Simulation summary

HSE run on WP2 (C2/m), -3% biaxial strain in the (100) plane finished: computed band gap = 0.0 eV; vs expt.: unstrained WP2 (Cmc21): band gap = 0 eV (a metal, no gap)
r²SCAN run on SrSb (Immm, No. 71) finished: lowest optical phonon at the zone centre (negative if imaginary) = 53.07 cm⁻¹
GGA-PBEsol run on V6WSi (Pm-3, No. 200) finished: computed band gap = 0.0 eV
rigid-ion Morse (force field) run on NiAs-type BaO (P63/mmc), -2% biaxial strain in the (11-20) plane finished: volume = 20 Å³ per atom
MS0 run on Al3BN4 (P-43m, No. 215), +1% equibiaxial strain in (110) finished: computed smallest direct gap = 3.899 eV
r²SCAN run on BeZn4S4Te (R3m) finished: electron effective mass = 0.20 electron masses
HSE run on CsRbCd2P2 (P4mm, No. 99), (001) biaxial strain, ε_∥ = +1.6%, ε_⊥ = 0 finished: computed smallest direct gap = 1.179 eV, energy relative to the unstrained cell = 3.304 meV/atom, mean in-plane stress, positive in tension = 1.096 GPa
HISS run on MgPb3S4 (P3m1) finished: electron effective mass = 0.55 electron masses
TM run on 3C-AlN, (001) biaxial strain, ε_∥ = +2%, ε_⊥ = 0 finished: energy relative to the unstrained cell = 11.22 meV/atom, mean in-plane stress, positive in tension = 8.504 GPa
r²SCAN run on normal spinel Mg2SnO4 finished: mean lattice thermal conductivity at 300 K = 28.75 W/(m K), mean lattice thermal conductivity at 300 K with a single isotope of each element = 30.09 W/(m K)
DFT-LDA run on AgBC4N4 (P-43m), -3% uniaxial strain along [001], other dimensions held finished: mean electronic relative permittivity = 2.603, long-wavelength refractive index (mean over directions) = 1.613, birefringence (extraordinary less ordinary index) = -0.015
GGA-PBEsol run on Ge5Si2C (Cmm2, No. 35), 8 GPa (remark: without LO-TO splitting) finished: highest zone-center phonon = 653 cm⁻¹